Calculated properties

Calculations on Sc3TlN [Pm-3m] with PBE yield a compression modulus of 105 GPa.
With LDA, we obtain for MgZn2O3 [Cmc21] (+1.5% (001) biaxial strain) a hole effective mass (harmonic mean over directions) of 0.742 m_0.
Calculations on B2 RuAl [Pm-3m] (ε = -4.5% along [001], all other strain components zero) with PBEsol (remark: without LO-TO splitting) yield a maximum zone-center phonon frequency (no LO-TO splitting) of 355 cm-1.
With MACE-MPA-0 (machine-learned potential), we obtain for TiWNi4 [C2/m] a volume per atom of 12.5 Å³ per atom.
With PET-OMAD-S (machine-learned potential), we obtain for BaCaSi4 [P2/m] (+2% axial strain in the [010] direction) a strain-induced change in total energy of 1.606 meV per atom and a tension-positive uniaxial stress of 1.094 GPa.
Calculations on rock-salt LiCl [Fm-3m] (+3% (110) biaxial strain) with PBEsol yield a lowest Γ-point phonon frequency excluding acoustic modes (imaginary reported as negative) of 141.1 cm-1, a mean high-frequency relative permittivity of 3.022 and a long-wavelength refractive index n_∞ averaged over polarisation directions of 1.738. When unstrained LiCl (Fm-3m) is measured, the electronic permittivity is 2.747 and the refractive index is 1.663 (at 589 nm, grain immersion in white light).
With PBE, we obtain for BaAg2SnS4 [I222] (strained +6.75% in shear between [100] and [010]) a hole effective mass (harmonic mean over directions) of 0.478 m_0, a strain-induced change in total energy of 5.505 meV per atom and a shear stress component of 0.996 GPa.
With rigid-ion Morse (force field), we obtain for SrAl2ZrO6 [R32] (at 8 gigapascals) a volume per atom of 10.0 Å³ per atom.